DFT results

NaRu3Si2 (P6/mmm) was studied in r2SCAN, where its net magnetic moment μ equals 0.39 Bohr magnetons per atom.
Within PBEsol, Fe6PtNi (P4/mmm) (-0.75% strain applied along the [110] axis) is found to have a net magnetic moment μ of 2.11 Bohr magnetons per atom.
Within PBE+U, LiEuBi (Pnma) is found to have a net magnetic moment μ of 0.00 Bohr magnetons per atom.
Within r2SCAN, BiRuFe2O6 (R3) (remark: not the ground state; doubtful) is found to have a net magnetic moment μ of 0.84 Bohr magnetons per atom.
Within PBEsol, K2NiF4-type Sr2CrO4 is found to have a net magnetic moment μ of 0.28 Bohr magnetons per atom.
Mo3ReS4Se4 (P-6m2) ((0001) biaxial strain, ε = +2%) was studied in PBEsol, where its net magnetic moment μ equals 0.00 Bohr magnetons per atom.
Within PBE, NiHg (P4/mmm) (same cell size and shape as PdHg) is found to have a net magnetic moment μ of 0.00 Bohr magnetons per atom.
Within HSE03, NiMn2SnO6 (R3) (+3% biaxial strain in (0001), no Poisson relaxation) is found to have a net magnetic moment μ of 0.60 Bohr magnetons per atom.
When unstrained MnFeCoSn (alloy, F-43m) is measured, the saturation moment per atom is 1.01 μB (SQUID magnetometry). Within PBEsol, MnFeCoSn (F-43m) (same cell size and shape as MnFeCoGa) is found to have a net magnetic moment μ of 1.01 Bohr magnetons per atom.
La2RuCoO6 (Fm-3m) was studied in LDA, where its net magnetic moment μ equals 0.36 Bohr magnetons per atom.
Within PBE, CrTi2TaC4 (Cmmm) (+1% uniaxial strain along [001]) is found to have a net magnetic moment μ of 0.00 Bohr magnetons per atom.
Within optB88-vdW, VW2NbS8 (Pmm2) ((010) biaxial strain, ε = +1.6%) is found to have a net magnetic moment μ of 0.08 Bohr magnetons per atom.
CuFe2Co2Ni7 (P-4m2) was studied in vdW-DF-cx, where its net magnetic moment μ equals 1.02 Bohr magnetons per atom.
Within PBEsol, Li3Co2NiO6 (C2/m) (+1.6% biaxial strain in (001), no Poisson relaxation) is found to have a net magnetic moment μ of 0.08 Bohr magnetons per atom.
MnCuTe2 (P-3m1) was studied in LDA, where its net magnetic moment μ equals 0.93 Bohr magnetons per atom.
V2InO4 (I4_1/amd) was studied in PBE+U, where its net magnetic moment μ equals 0.00 Bohr magnetons per atom.